1. tetragonal Mn15Si26 (I-42d): r2SCANh calculated band-gap energy 0.5 eV [observed: band gap = 0.7 eV (single crystal, thermal gap, extrapolated to 0 K, corrected for MnSi precipitates, resistivity vs temperature)]
2. orthorhombic SnSe (Pnma): HSE06 calculated band-gap energy 1.1 eV [observed: band gap = 0.9 eV (orthorhombic)]
3. rhombohedral Na3Sn2ClF6 (R-3c): r2SCANh calculated band-gap energy 4.3 eV [observed: optical gap = 3.88 eV (UV-vis-NIR diffuse reflectance edge)]
4. 1T-ZrS2: HSEsol calculated band-gap energy 1.7 eV [observed: band gap = 1.82 eV]
5. SrTa2O6 (Pnma): HSE06 calculated band-gap energy 4.8 eV [observed: band gap = 4.4 eV (powder, diffuse-reflection absorption spectroscopy)]
6. orthorhombic La2ZrS5 (Pnma), structure relaxed at the r²SCAN level: DD-RSH-CAM with spin-orbit coupling calculated band-gap energy 1.9 eV
7. Nd3Ga3Ge2O10S3 (P-62c): HSEsol (remark: 4f levels left out) calculated band-gap energy 4.6 eV
8. rhombohedral S (R-3): PBE0 (remark: it relaxed far from the starting structure) calculated band-gap energy 4.5 eV [observed: S (Fddd): band gap = 2.5 eV]
9. CsYHgSe3 (Cmcm): HSE06, corrected for spin-orbit coupling calculated band-gap energy 2.2 eV [observed: optical gap = 2.54 eV (orthorhombic, single crystal, (001) face)]
10. tetragonal BaCuTeF (P4/nmm): PBE calculated band-gap energy 1.0 eV [observed: band gap = 2.3 eV]
11. zircon-type YbVO4: vdW-DF-cx calculated band-gap energy 0.0 eV [observed: band gap = 3.79 eV (optical absorption)]
12. zincblende GaAs, structure relaxed at the r²SCAN level: r2SCAN0 calculated band-gap energy 2.2 eV [observed: band gap = 1.43 eV (zincblende)]
13. orthorhombic Ba2BiInSe5 (Cmc2_1): B3LYP calculated band-gap energy 2.1 eV [observed: optical gap = 1.4 eV (powder, 298 K, diffuse reflectance)]
14. AgAlTe2 (I-42d), on the r2SCAN+rVV10 structure: LC-ωPBE calculated band-gap energy 6.6 eV [observed: band gap = 2.35 eV]
15. LaVI5O16 (P21/c), on the r2SCAN structure: B3LYP calculated band-gap energy 3.8 eV
16. orthorhombic YbCl2 (Pbca): PBEsol calculated band-gap energy 0.9 eV
17. orthorhombic BaHgS2 (Pmc2_1), geometry: r2SCAN-rVV10: r2SCAN0 calculated band-gap energy 2.8 eV
18. 2H-SnS2 (P-3m1): BEEF-vdW calculated band-gap energy 1.6 eV [observed: band gap = 2.21 eV (CdI2 type, single crystal, 300 K, indirect, allowed transitions, optical absorption)]
19. tetragonal KHF2: r2SCAN+D3 calculated band-gap energy 8.1 eV
20. 1:2 ordered perovskite Ba3MgTa2O9: r2SCAN calculated band-gap energy 3.8 eV
21. orthorhombic Cr7C3: LDA calculated band-gap energy 0.0 eV [observed: Cr7C3 (phase not stated): band gap = 0 eV (metallic, no gap)]
22. monoclinic NiPS3 (C2/m): PBE calculated band-gap energy 0.8 eV [observed: band gap = 1.6 eV]
23. tetragonal BiOBr, geometry: r2SCAN-rVV10: HSE06 calculated band-gap energy 3.1 eV [observed: band gap = 2.8 eV (matlockite (PbFCl type), approximate)]
24. monoclinic CaAlSiN3 (Cc), structure relaxed at the r²SCAN level: r2SCANh calculated band-gap energy 4.6 eV [observed: CaAlSiN3 (orthorhombic, Cmc21): band gap = 4.91 eV]